Calculated properties

r2SCAN meta-GGA gives YbPtIn4 (Cmcm) a volume per atom of 23.2 Å³ per atom. In experiments on YbPtIn4 (Cmcm), the volume is 23.04 Å³/atom (diffraction).
r2SCAN meta-GGA gives InAsO4·H2O (P-1) an elastic stiffness C44 of 25.7 GPa, an elastic stiffness C55 of 23.0 GPa, an elastic stiffness C66 of 46.9 GPa, an elastic stiffness C14 of -1.8 GPa, an elastic stiffness C15 of -2.7 GPa and an elastic stiffness C16 of -7.0 GPa.
r2SCAN meta-GGA predicts that Sr2Pd3PtSb4 (P-4m2) has an average volume of strontium atoms by Bader partitioning of 19.5 Å³, an average volume of palladium atoms by Bader partitioning of 22.5 Å³, an average volume of platinum atoms by Bader partitioning of 25.4 Å³ and an average volume of antimony atoms by Bader partitioning of 25.6 Å³.
r2SCAN meta-GGA predicts that VFe2Ir (P4/mmm) has a reflectivity at 450 nm of 64 %, a reflectivity at 550 nm of 68 %, a reflectivity at 633 nm of 66 % and a reflectivity at 650 nm of 64 %.
r²SCAN+U+rVV10 gives Ag2PbNiCl8 (P2/m) a D(E_F) with spin-orbit interaction of 0.46 per eV per atom.
r2SCAN meta-GGA predicts that Ag3MgF7 (C2/m) has an elastic stiffness C46 of 1.0 GPa.
r²SCAN+U gives Co3SnO8 (P6_3mc) an elastic stiffness C11 of 282 GPa, an elastic stiffness C12 of 101 GPa, an elastic stiffness C13 of 101 GPa, an elastic stiffness C33 of 207 GPa and an elastic stiffness C44 of 58.7 GPa.
r2SCAN meta-GGA predicts that Fr3GaF6 (Fm-3m) has a mean atoms-in-molecules (AIM) charge on Fr of 0.93 e, a mean atoms-in-molecules (AIM) charge on Ga of 2.18 e and a mean atoms-in-molecules (AIM) charge on F of -0.83 e.
r2SCAN meta-GGA gives Y2Sc4Al3N3 (C2/c) a n(Y 4d) per atom summed over filled states of 1.8, an occupied Y 4d band center relative to the Fermi level of -2.34 eV, a n(Sc 3d) per atom summed over filled states of 1.6, an occupied Sc 3d band center relative to the Fermi level of -2.48 eV, a n(Al 3p) per atom summed over filled states of 2.5 and an occupied Al 3p band center relative to the Fermi level of -2.31 eV.
r2SCAN meta-GGA gives YScNi2 (Fm-3m) an interband contribution to ε_2 at 0.5 eV of 3.8, an interband contribution to ε_2 at 0.75 eV of 12, an interband contribution to ε_2 at 1 eV of 16, an interband contribution to ε_2 at 1.25 eV of 15, an interband contribution to ε_2 at 1.5 eV of 10 and an interband contribution to ε_2 at 2 eV of 8.7.
r2SCAN meta-GGA gives Ni3PtN (Pm-3m) a bare Drude plasma energy of 4.81 eV, a plasmonic quality factor −ε_1/ε_2 at 633 nm of 0.38, an absorptance averaged over the solar spectrum in the opaque limit of 38 %, a daylight transmission at 10 nm thickness of 35 % and an average interband contribution to Im(ε) in the 800–2500 nm range of 41.
r²SCAN shifted to the HSE06 gap gives Cs3AcAs2O6 (P-3m1) a direct absorption onset at α = 1 μm⁻¹ of 4.64 eV, a calculated offset of the absorption onset above the band gap of 0.09 eV, a direct absorption onset at α = 10 μm⁻¹ of 4.73 eV, a coefficient of direct absorption for 589 nm light of 0.00 per μm and an ideal solar cell efficiency for a 0.5 μm thick absorber with direct absorption only of 0.0 %.
r²SCAN+rVV10 predicts that RbSrSb (Pnma) has an electron density-of-states effective mass of 0.22 m0, an effective density of states for electrons at T = 300 K of 2.7e+18 cm^-3, an energy of the next conduction band above the lowest one of 0.26 eV, an effective mass of holes of 4.2 m0, a valence band DOS mass of 6.1 m0 and an effective valence band density of states (300 K) of 3.8e+20 cm^-3.
r2SCAN meta-GGA gives Hf3Mn (Immm) a D(E_F) with spin-orbit interaction of 0.49 per eV per atom and an E_coh with spin-orbit coupling of 5.31 eV per atom.
r2SCAN meta-GGA gives Ag5VS4F2 (Amm2) an effective mass of electrons along the crystallographic c axis of 0.75 m0, an effective mass of electrons along the crystallographic b axis of 1.1 m0 and an effective electron mass in the a direction of 1.1 m0.
r2SCAN meta-GGA gives MnAgZn2 (P4/mmm) an electronic density of states at the Fermi level N(E_F) of 0.36 per eV per atom.
r2SCAN meta-GGA predicts that EuMg2As2 (P-3m1) has a shortest Mg–As bond length of 2.66 Å and a shortest Eu–As bond length of 3.15 Å.
r²SCAN+rVV10 gives CaMg2Br6 (C2/m) an average volume of calcium atoms by Bader partitioning of 13.3 Å³, an average volume of magnesium atoms by Bader partitioning of 6.0 Å³ and an average volume of bromine atoms by Bader partitioning of 38.3 Å³.
r²SCAN+rVV10 predicts that La4InTe2Se (P2/m) has a bare Drude plasma energy of 2.77 eV, a minimum unscreened plasma energy over polarizations of 2.56 eV, a lowest plasmon excitation energy of 10.82 eV, an absorptance averaged over the solar spectrum in the opaque limit of 59 %, a daylight transmission at 10 nm thickness of 53 % and a spectral width of the hyperbolic regime of 0.00 eV.
r2SCAN meta-GGA gives ScCu2P2 (P-3m1) a Fermi-level DOS projected onto Sc 3d orbitals (per eV per Sc atom) of 0.31, a Fermi-level DOS projected onto Cu 3d orbitals (per eV per Cu atom) of 0.27 and a Fermi-level DOS projected onto P 3p orbitals (per eV per P atom) of 0.52.
r2SCAN meta-GGA predicts that Na3Pa2ZrSe6 (C2/m) has a volume per atom of 25.0 Å³ per atom.
r2SCAN meta-GGA gives Ca3Ru4Sn4 (I-43m) a D(E_F) with spin-orbit interaction of 0.65 per eV per atom.
r2SCAN meta-GGA predicts that Ca2Y2In3 (R-3m) has a reflectivity at 450 nm of 47 %, a reflectivity at 550 nm of 50 %, a reflectivity at 633 nm of 55 % and a reflectivity at 650 nm of 55 %.
r²SCAN+rVV10 gives Rb3Mg2PaSe6 (C2/m) an average volume of rubidium atoms by Bader partitioning of 27.6 Å³, an average volume of magnesium atoms by Bader partitioning of 6.4 Å³, an average volume of protactinium atoms by Bader partitioning of 19.9 Å³ and an average volume of selenium atoms by Bader partitioning of 37.5 Å³.